DFT results

compound & symmetry & system & theory & remark & volume [Å³ per atom] & experiment \\
\hline
Cd$_{2}$SeTe & P3m1, trigonal & - & MACE-MPA-0 (machine-learned potential) & - & 34 & - \\
W$_{3}$MoSe$_{8}$ & P$\bar{6}$m2, hexagonal & - & rev-vdW-DF2 & - & 21 & - \\
yttrium monoaluminate (YAlO$_{3}$) & R$\bar{3}$c, rhombohedral & (0001) biaxial strain, ε = -1% & PBE & - & 10 & unstrained YAlO3 (P63/mmc): volume 12.34 Å³/atom (diffraction) \\
Na$_{4}$IrO$_{4}$ & I4/m, tetragonal & - & MACE-MPA-0 (machine-learned potential) & - & 14 & - \\
Ga$_{2}$NP & P3m1, trigonal & - & SCAN & - & 16 & - \\
RuCo2NiSi8 & Cmmm & - & GFN1-xTB (tight binding) & doubtful: it relaxed to a cell whose proportions differ from the given one's by over 8% & 15 & - \\
TiSi3C4 & P3m1 & - & r2SCAN & - & 11 & - \\
Nb$_{2}$AsP & Pc, monoclinic & uniaxially strained by -0.75% along [001] & MACE-MPA-0 (machine-learned potential) & - & 16 & - \\
niobium monophosphide (NbP) & I4$_{1}$md, tetragonal & pressurized to 6 GPa & PBEsol & - & 15 & - \\
rock-salt yttrium monoselenide & Fm$\bar{3}$m, cubic & - & MACE-MPA-0 (machine-learned potential) & - & 24 & volume 23.19 Å³/atom (diffraction) \\
SnSiO$_{4}$ & P2, monoclinic & - & PBEsol & - & 17 & - \\
SnPbGe$_{2}$ & Cm, monoclinic & - & PBEsol & - & 30 & - \\
Y$_{2}$Co$_{3}$Ge$_{5}$ & C2/c, monoclinic & - & PBE & - & 16 & - \\
O6RuSnSr2 & P4/mbm, tetragonal & - & PBE & doubtful & 13 & - \\
RbAgIn$_{2}$Br$_{8}$ & P$\bar{1}$, triclinic & - & SevenNet-0 (machine-learned potential) & - & 34 & - \\
cotunnite hafnium(IV) oxide & Pnma, orthorhombic & (100) biaxial strain, ε = -1.5% & r2SCAN & - & 10 & unstrained HfO2 (P21/c): volume 11.53 Å³/atom (diffraction) \\
BaCuF$_{4}$ & Cmc2$_{1}$, orthorhombic & (001) biaxial strain, ε = +3% & MACE-MPA-0+D3(BJ) (machine-learned potential) & - & 15 & unstrained BaCuF4 (Cmc21): volume 14.46 Å³/atom (diffraction) \\
LiAlPCl & R3m, rhombohedral & - & PET-OMAD-S (machine-learned potential) & - & 22 & - \\
Pr2CoZrO6 & Fm-3m & - & PBE & - & 12 & - \\
rhombohedral bismuth iron oxide & R3c, rhombohedral & pressurized to 4 GPa & PBE & - & 12 & BiFeO3 (R3c) at ambient pressure: volume 12.48 Å³/atom (diffraction) \\
Sr$_{3}$CrN$_{3}$ & P6$_{3}$/m, hexagonal & pressurized to 2.5 GPa & PBE & - & 19 & - \\
chalcopyrite copper aluminium disulphide & I$\bar{4}$2d, tetragonal & uniaxially strained by +1% along [001] & LDA & - & 18 & unstrained CuAlS2 (I-42d): volume 18.57 Å³/atom (diffraction) \\
Mg2ZnO3 & P3m1 & -0.8% biaxial strain in the (0001) plane & PBEsol & - & 12 & - \\
Sn$_{2}$SSe$_{3}$ & P3m1, trigonal & pressurized to 1.5 GPa & PBE+D3(BJ) & - & 24 & - \\